First-principles data

KNbCl6 (potassium hexachloroniobate(V)) in F-43m, No. 216 by SevenNet-l3i5+D3(BJ) (machine-learned potential) (remark: without LO-TO splitting) → ω_max(Γ) 360 cm^-1
SrCaRu2O6 in I-42m, No. 121, -0.8% (001) biaxial strain by DFT-r2SCAN → cell length a 5.410 Å, c-axis lattice parameter 8.008 Å, mass density 6.034 g/cm3, ⟨d_NN⟩ 2.077 Å, shortest O–X distance (X in the first shell) 1.969 Å, longest center-to-vertex distance in the O coordination polyhedron 2.002 Å
VPBr, sheet by DFT (LDA) (remark: doubtful: the smearing may have much effect on the result) → magnetic moment 0.00 μB per atom
ZrTe2 in P-3m1, +1.5% biaxial strain in the (0001) plane, other dimensions held by LDA (VWN) → density of states N(E) averaged over approximately E_F ± 0.2 eV 0.330 states/eV per atom, Fermi velocity averaged over the Fermi surface 4.941 10⁵ m/s
In3GaN4 in Cm, No. 8, +1.2% (100) biaxial strain by SevenNet-l3i5+D3(BJ) (machine-learned potential) → atomic volume 14.9 Å³ per atom
ZrTi3N4 in R-3m, No. 166, +0.8% (0001) biaxial strain by DFT-PBE → density of states N(E) averaged over approximately E_F ± 0.2 eV 0.398 states/eV per atom
Co2TiAg in Pmm2, No. 25 by optB88-vdW → density of states N(E) averaged over approximately E_F ± 0.2 eV 0.939 states/eV per atom, Fermi velocity averaged over the Fermi surface 2.348 10⁵ m/s, spin polarization around the Fermi energy -18.31 %, largest on-site spin moment 0.834 Bohr magnetons
TaVO5 in P4/nmm by CHGNet 0.3.0 (machine-learned potential) → atomic volume 13.8 Å³ per atom [measured: TaVO5 (Pnma): volume 16.19 Å³/atom (diffraction)]
MoC in P63/mmc by vdW-DF2 → theoretical energy band gap 0.00 eV [measured: MoC (phase not stated): band gap 0 eV (a metal, no gap)]
InGaAl2N4 in P3m1, No. 156 by DFT-HSE06 → theoretical energy band gap 2.55 eV
demicheleite-(Br) (bismuth sulfide bromide) by PBE+D3(BJ) → mass density 6.628 g/cm3, ⟨d_NN⟩ 2.769 Å, cell length a 8.153 Å, b 4.054 Å, c-axis lattice parameter 9.730 Å, ⟨d⟩ from the Br site to its 2 NNs 3.046 Å [measured: density 6.83 g/cm³ (298 K, X-ray), a = 8.155, b = 4.064, c = 9.86 Å (powder X-ray diffraction, on the paper's own axes)]
NiZn3 in Pm-3m, No. 221, using the NiPt3 cell parameters by DFT-r2SCAN → density of states N(E) averaged over approximately E_F ± 0.2 eV 0.378 states/eV per atom, Fermi velocity averaged over the Fermi surface 9.040 10⁵ m/s, largest on-site spin moment 0.000 Bohr magnetons
In3Al in P4/mmm, No. 123 by DFT-PBE → density of states N(E) averaged over approximately E_F ± 0.2 eV 0.476 states/eV per atom, Fermi velocity averaged over the Fermi surface 10.24 10⁵ m/s
Mg6S5Se in P3m1 by PBE+D3(BJ) (remark: doubtful: it includes the strain energy of another functional's geometry) → formation energy per atom -1.43 eV/atom
YNbO4 (yttrium orthoniobate) in P-4m2, No. 115 by DFT-PBEsol → hole effective mass (harmonic mean over directions) 1.338 m_e
Li4AgCl5 in R-3m, No. 166, uniaxial [11-20] strain of +1% by DFT-PBE → electron band mass 0.71 m_e
GaAlN2 in P3m1, No. 156, shear strain of +4.5% between the [0001] and [1-100] directions by GW (G0W0 from PBEsol) → theoretical direct gap E_g,dir 3.813 eV
TeI2 (tellurium(II) iodide) in P42/mnm, No. 136 by rev-vdW-DF2 → electron band mass 0.42 m_e
Ba2SbTaO6 in P4/mmm, No. 123 by DFT-PBEsol → formation energy per atom -2.52 eV/atom
RuCoNi2Si8 in Cm, No. 8 by SevenNet-0 (machine-learned potential) → wavenumber of the lowest-lying optical phonon at the Brillouin zone centre (negative if imaginary) 39.15 cm^-1
TiO2 (titania) in P3221, No. 154, +1.6% [1-100] uniaxial strain, lateral dimensions fixed by DFT-HSE06 → theoretical energy band gap 4.96 eV [measured: TiO2 (TiO2(B)): band gap 3.0 eV (n-type)]
Pb2ZrNbO6 in P4mm, No. 99 by vdW-DF-C09 → formation energy per atom -2.49 eV/atom
PtAu7 in Fm-3m, No. 225 by PET-OMat-S (machine-learned potential) → atomic volume 17.6 Å³ per atom
Cd2GaTaAs4 in Pmm2, No. 25 by DFT (LDA) → atomic volume 24.9 Å³ per atom